Computed values

rhombohedral In31NbSe32 (space group R3m) by r²SCAN+rVV10 → ρ_calc 5.50 g/cm3, decomposition energy ΔE_d (compound minus competing phases) 48 meV/atom, cohesive energy E_c 3.36 eV atom⁻¹
hexagonal Na2Th3Ge3 (space group P63/mcm) by r²SCAN+rVV10 → ρ_calc 7.67 g/cm3, decomposition energy ΔE_d (compound minus competing phases) 173 meV/atom, cohesive energy E_c 4.69 eV atom⁻¹, electronic density of states at the Fermi level N(E_F) 0.26 per eV per atom
cubic LuMg7 (space group P-43m) by DFT-r2SCAN → net spin moment 0.00 μB per atom
monoclinic Na6LiAl3Ge2O12 (space group P2/m) by DFT-r2SCAN → net spin moment 0.00 μB per atom
CdAl2S4 (space group Pnma) by DFT-r2SCAN → mean atomic volume 22.8 A^3/atom [measured: CdAl2S4 (I-4): volume 22.82 Å³/atom (diffraction)]
orthorhombic KNaWMo2O10 (space group P212121) by r²SCAN+U+rVV10 → net spin moment 0.00 μB per atom
triclinic BiZnHf2Ti3NbO16 (space group P-1) by r²SCAN+rVV10 → formation enthalpy -2.91 eV atom⁻¹
tetragonal CaZnGe2N4 (space group I-4) by DFT-r2SCAN → mean atomic volume 12.5 A^3/atom